First-principles data

compound & space group & system & method & remark & volume per atom [Å^3/atom] & expt. \\
\hline
B$_{2}$NP & P$\bar{3}$m1 & - & rVV10 & - & 11.0 & - \\
CdGeS$_{2}$ & I4/mcm & +0.75% uniaxial strain parallel to [001] & PBE+D3(BJ) & - & 25.1 & - \\
monoclinic titanium monoxide & - & biaxially strained by -3% in the (001) plane & GFN1-xTB (tight binding) & doubtful: it relaxed to a cell whose proportions differ from the given one's by over 8% & 10.5 & unstrained TiO (C2/m): volume = 10.80 Å³/atom (diffraction) \\
Cs2SnGeBr3Cl3 & Pmmm & - & PET-OMAD-S+D3(BJ) (machine-learned potential) & - & 31.8 & - \\
SnGeSi$_{4}$N$_{8}$ & Pm & biaxially strained by +1.5% in the (001) plane & PET-MAD-S 1.6 (machine-learned potential) & - & 11.9 & - \\
Pb2ZnSeTe2 & P3m1 & at 1.5 GPa & r2SCAN meta-GGA & - & 29.3 & - \\
Ca$_{2}$HgSb & Fm$\bar{3}$m & - & PET-OMat-S (machine-learned potential) & - & 28.2 & - \\
Li$_{2}$GaAlO$_{4}$ & P2/m & under an applied pressure of 7.5 GPa & DFT (PBE) & - & 8.3 & - \\
zincblende iron(II) oxide & - & - & DFT (PBEsol) & not the ground state & 11.7 & FeO (R-3m): volume = 10.07 Å³/atom (8 K, diffraction) \\
Sb$_{4}$Se$_{3}$SI$_{4}$ & Pm & +2% uniaxial strain parallel to [100] & PET-OMAD-S+D3(BJ) (machine-learned potential) & - & 28.0 & - \\
Mg$_{4}$Ag$_{3}$Au & Im$\bar{3}$m & biaxially strained by -0.75% in the (001) plane & DFT (PBEsol) & doubtful: the k-mesh, or the interpolation on it, may be too coarse & 17.4 & - \\
wurtzite AlSb & P63mc & - & PET-OMAD-S (machine-learned potential) & - & 29.1 & AlSb (F-43m): volume = 28.86 Å³/atom (diffraction) \\